Crystal; Symmetry; Case; Method; Remark; Result; lab value
CuSnO₂; Imma, no. 74; -; HSE06+D3; not the ground state; "theoretical density 5.164 g/cc; mean NN distance 2.009 Å; a-axis lattice constant 5.354 Å; lattice constant b 5.422 Å; c lattice constant 9.493 Å; average Cu-site bond length (4 nearest neighbors) 1.939 Å"; -
HfZr4CN4; R3m; -; MACE-MPA-0 (machine-learned potential); -; "G_H 148.4 GPa; aggregate Young's modulus Y (VRH) 374.1 GPa; elastic constant C11 452.1 GPa; elastic constant C12 159.1 GPa; elastic constant C13 172.4 GPa; elastic constant C33 428.8 GPa"; -
RbKHgSb; P6₃mc, no. 186; -; PET-OMAD-S (machine-learned potential); without LO-TO splitting; top zone-centre optical mode 105 cm⁻¹; -
C₂H₆N₄Se₂; P2₁/c, no. 14; -; BEEF-vdW; -; volume per atom 13.0 Å^3/atom; -
bcc chromium metal; -; +1% biaxial (001) strain at constant perpendicular cell length; r2SCAN meta-GGA; doubtful: two programs disagree under PBEsol; "imaginary refractive index (589 nm) 4.196; imaginary refractive index (193 nm) 2.276"; -
ZnO2; Pa-3; +3% uniaxial strain along [110]; HSE06 hybrid DFT; -; "calculated lowest direct band-gap energy E_dir 4.458 eV; median optical transition energy 11.83 eV"; -
CuMnGaS₃; P1, no. 1; up-up-down-down spin configuration; TPSSh; -; "highest spin magnetic moment among all atomic sites 4.321 μB; E − E(FM start) -3.843 meV per Mn atom"; -
ordered Si₀.₅Ge₀.₁Sn₀.₄; R3m, no. 160; biaxially strained by -0.5% in the (101̄0) plane; MS0; -; calculated lowest direct band-gap energy E_dir 0.228 eV; -
BaCdGeS₄; P2₁/m, no. 11; -; PET-OMAD-S (machine-learned potential); -; volume per atom 24.5 Å^3/atom; -
Ta2Co12AlGa; I4/mmm; -; PET-OMat-S (machine-learned potential); -; formation energy from the elements -0.18 eV atom⁻¹; -
WMo₂ReS₈; -; two-dimensional structure, uniaxial strain of +2% parallel to the shortest primitive vector, no Poisson relaxation; r2SCAN meta-GGA; -; "electronic density of states near the Fermi level (within about 0.2 eV) 0.216 states/eV per atom; energy difference ΔE with respect to the unstrained lattice 4.237 meV per atom; uniaxial membrane stress (negative in compression) 2.461 N/m"; -
Ba2SrP2O8; R-3m; -; GW (G0W0 from r2SCAN); -; calculated lowest direct band-gap energy E_dir 8.071 eV; -
copper germanium telluride (Cu₂GeTe₃); Cc, no. 9; -; PET-OMAD-S (machine-learned potential); -; formation energy from the elements -0.04 eV atom⁻¹; Cu2GeTe3 (phase not stated): formation enthalpy = -92 kJ/mol (298 K, EMF)
C₁₆H₁₂N₈O₂; P1̄, no. 2; -; DFT-LDA; doubtful: it includes the strain energy of another functional's geometry; formation energy from the elements -0.12 eV atom⁻¹; -
Mg₄Ta₂Pd₃Pt₃; P4/mmm, no. 123; -; rev-vdW-DF2; -; electronic density of states near the Fermi level (within about 0.4 eV) 0.454 states/eV per atom; -
SrMg₂Sb₂O₈; R3̄, no. 148; -; MACE-MPA-0 (machine-learned potential); -; "elastic constant C44 19.19 GPa; Voigt-Reuss-Hill Poisson ratio ν_VRH 0.253; polycrystalline longitudinal sound velocity 3.954 km/s; v_t (polycrystal) 2.274 km/s; Debye temperature from elastic constants 311.8 K"; -
americium oxychloride (AmOCl); P4/nmm, no. 129; uniaxial [110] strain of +0.75%; r2SCAN meta-GGA; -; total magnetic moment per atom 2.00 μ_B/atom; -
Mn4SiC2As; P-6m2; -; DFT-LDA; "not the ground state; doubtful"; compression modulus 205 GPa; -
In4SnC2Se; P-6m2; -; r2SCAN meta-GGA; -; electronic density of states near the Fermi level (within about 0.2 eV) 0.195 states/eV per atom; -
TiZrO4; C2/m; -1.5% uniaxial strain along [001]; GGA-PBEsol; -; calculated lowest direct band-gap energy E_dir 3.328 eV; unstrained TiZrO4 (alloy, Pbcn): band gap = 3.65 eV (diffuse reflectance at room temperature)
Ta3TiCr2Pt2; I4mm; on the lattice of Ta3TiMo2Pt2; GGA-PBEsol; -; electronic density of states near the Fermi level (within about 0.2 eV) 0.860 states/eV per atom; -
CaPdPb₄; Cmcm, no. 63; -; r2SCAN meta-GGA; -; electronic density of states near the Fermi level (within about 0.4 eV) 0.468 states/eV per atom; -
rock-salt calcium sulphide; Fm3̄m, no. 225; -; SCAN; -; volume per atom 23.1 Å^3/atom; volume = 23.03 Å³/atom (diffraction)
Sr₂HfNbS₆; P4/mmm, no. 123; -; MACE-MPA-0 (machine-learned potential); -; volume per atom 24.0 Å^3/atom; -
C₄H₅N₃O₂; P1, no. 1; uniaxial [100] strain of -1.5%; r2SCAN+rVV10; -; volume per atom 9.1 Å^3/atom; unstrained C4H5N3O2 (P1): volume = 9.69 Å³/atom (105 K, diffraction)
Cu₂Al₃; P3̄m1, no. 164; biaxially strained by +0.8% in the (101̄0) plane; PET-OMat-S (machine-learned potential); -; "energy difference ΔE with respect to the unstrained lattice 0.908 meV per atom; direction-averaged in-plane stress σ_ip (positive for tension) 1.233 GPa"; -
Hf3Ru; Pm-3n; on the lattice of Nb3Ru; r2SCAN meta-GGA; -; electronic density of states near the Fermi level (within about 0.2 eV) 0.949 states/eV per atom; -
Hf₂Sn₃S₄Se₆; P3m1, no. 156; biaxially strained by -1.5% in the (0001) plane; B3LYP; -; calculated lowest direct band-gap energy E_dir 2.078 eV; -
BCl3; P63/m; at 8 GPa; DFT-LDA; -; "G_H 28.75 GPa; aggregate Young's modulus Y (VRH) 74.33 GPa; elastic constant C11 123.2 GPa; elastic constant C12 37.07 GPa; elastic constant C13 32.83 GPa"; -
C₃H₆O; P2₁/c, no. 14; under an applied pressure of 1.5 GPa; HSE06+BSE; -; "binding energy of the lowest zero-momentum exciton 3.099 eV; energy of the first bright exciton 4.017 eV"; -
Cu₄In₂Sn; R3̄m, no. 166; under an applied pressure of 12 GPa; TASK; -; electronic density of states near the Fermi level (within about 0.2 eV) 0.298 states/eV per atom; -
NbSn2S6; C2/m; +3% uniaxial strain along [001]; r2SCAN+D3(BJ); -; calculated energy band gap 0.00 eV; -